AlP5N5As (P-6m2) by r²SCAN+D3(BJ) → crystal density 3.333 g/cm3, mean nearest-neighbour distance 1.992 Å, lattice constant a 3.379 Å, lattice constant c 16.47 Å, average distance from the P site to its 3 nearest neighbors 2.001 Å
NbMo2Te6 (C2/m) by r²SCAN+rVV10 → average volume per atom 26.5 A^3/atom
Hf2SnV2Se10 (P-3m1) by rVV10 → crystal density 6.235 g/cm3, mean nearest-neighbour distance 2.656 Å, lattice constant a 3.724 Å, lattice constant c 30.32 Å, average distance from the Sn site to its 6 nearest neighbors 2.727 Å
CaAgBi (P63mc, No. 186) by DFT-HSE06 → average volume per atom 26.8 A^3/atom
Ti4FeCo3 (I4/mmm), I4/mmm order with 50% unlike pairs by BEEF-vdW (remark: doubtful: it includes the strain energy of another functional's geometry) → ΔE vs. P4/mmm order -0.291 meV per atom
TiMo3S2Te6 (P3m1, No. 156), at 1.5 GPa by rSCAN → calculated band gap 0.00 eV
SrCo2GeP (Cm, No. 8) by DFT-PBEsol → magnetization M 0.12 μB/atom
V2Pd3Zn (P4/mmm, No. 123) by SOGGA11 → near-Fermi-level density of states (DOS, window half-width ≈ 0.2 eV) 0.803 states/eV per atom
Ca4H6BrCl (C2/m, No. 12), +3% uniaxial strain along [010], other dimensions held by DFT-HSE06 → calculated direct gap Eg,dir 2.748 eV, total energy per atom referenced to zero strain 3.009 meV per atom, tension-positive uniaxial stress 2.301 GPa
MgZnS2 (P-4m2) by vdW-DF3-opt2 → average volume per atom 21.1 A^3/atom
In2PAs (Pm), +2.4% biaxial strain in the (001) plane by DFT-PBEsol → total energy per atom referenced to zero strain 10.47 meV per atom, avg. in-plane stress (+ = tension) 2.647 GPa
ScPt5Sb (P4/mmm, No. 123), +1.2% uniaxial strain along [100] by DFT-HSE06 → calculated band gap 0.00 eV
Ca2MgPt4Ge3 (P-4m2, No. 115) by DFT-PBEsol → near-Fermi-level density of states (DOS, window half-width ≈ 0.2 eV) 0.584 states/eV per atom, elastic stiffness constant C11 119.3 GPa, elastic stiffness constant C12 80.33 GPa, elastic stiffness constant C13 113.8 GPa, elastic stiffness constant C33 170.0 GPa, elastic stiffness constant C44 37.83 GPa
NaBaTiBiO6 (F-43m) by DFT-PBEsol (remark: doubtful) → direction-averaged hole mass mh (harmonic mean) 1.284 m₀
GeBi2Te4 (R-3m, No. 166) by B1WC → calculated band gap 1.18 eV [measured: band gap 0.2 eV]
Cu2CdGeSe2Te2 (C2, No. 5), -1.6% biaxial strain in the (010) plane by DFT-HSE06 → d_max from Se to its first coordination shell 2.676 Å, strain perpendicular to the (010) plane 1.883 %
HfIrIn5 (P4/mmm, No. 123) by MS-B86bl → near-Fermi-level density of states (DOS, window half-width ≈ 0.2 eV) 0.440 states/eV per atom
CsLiZnTe2 (I-4m2) by PET-OMAD-S (machine-learned potential) → Voigt–Reuss–Hill shear modulus 14.35 GPa, E_Hill 35.15 GPa, elastic stiffness constant C11 47.04 GPa, elastic stiffness constant C12 7.42 GPa, elastic stiffness constant C13 13.09 GPa, elastic stiffness constant C33 31.79 GPa
silicon diselenide (Pa-3, No. 205) by DFT (LDA) → near-Fermi-level density of states (DOS, window half-width ≈ 0.4 eV) 0.412 states/eV per atom, energy relative to the P21/c phase 305.9 meV per atom
ScAuGa (P-6m2, No. 187) by DFT-PBEsol → bulk modulus 113 GPa
Mn7CuO8 (P4/mmm, No. 123), on the lattice of Mg7CuO8 by r²SCAN+rVV10 → near-Fermi-level density of states (DOS, window half-width ≈ 0.4 eV) 0.346 states/eV per atom, spin polarization near the Fermi level 45.61 %, maximum site-projected spin moment 4.166 Bohr magnetons
carbon dioxide (Pa-3, No. 205), at 1 GPa by v2-sregTM → electron effective mass 0.71 m₀
WTa2 (P-1, No. 2) by PET-MAD-S 1.6 (machine-learned potential) → E_f -0.05 eV per atom
Zr3Co2Ga3 (P-62m, No. 189), +2.25% shear strain between [1-100] and [0001] by DFT-r2SCAN → near-Fermi-level density of states (DOS, window half-width ≈ 0.2 eV) 0.522 states/eV per atom, total energy per atom referenced to zero strain 2.419 meV per atom, σ_shear 2.059 GPa
PbBi2O4 (C2/m, No. 12) by MACE-MPA-0 (machine-learned potential) → bulk modulus 42 GPa
In3BP4 (Amm2), on the lattice of Ga3BP4 by DFT-r2SCAN → calculated band gap 0.30 eV
Ta4IrZn3 (Pmmm, No. 47) by PET-MAD-S 1.6 (machine-learned potential) → E_f -0.19 eV per atom
β-copper gallium oxide, -2.4% biaxial strain in the (010) plane, other dimensions held by DFT-r2SCAN → total energy per atom referenced to zero strain 11.54 meV per atom, avg. in-plane stress (+ = tension) -6.550 GPa
MoPtB2 (Pnma, No. 62) by SG4 → calculated band gap 0.00 eV
Zr4TiVN6 (Amm2) by PET-OMat-S (machine-learned potential) → bulk modulus 235 GPa
sodium cyanide (Cc, No. 9), at 0.5 GPa by DFT-PBEsol → electron effective mass 0.92 m₀
Sc2Sb2Se3Te3 (Pm, No. 6), at 4 GPa by OFR2 → calculated band gap 0.31 eV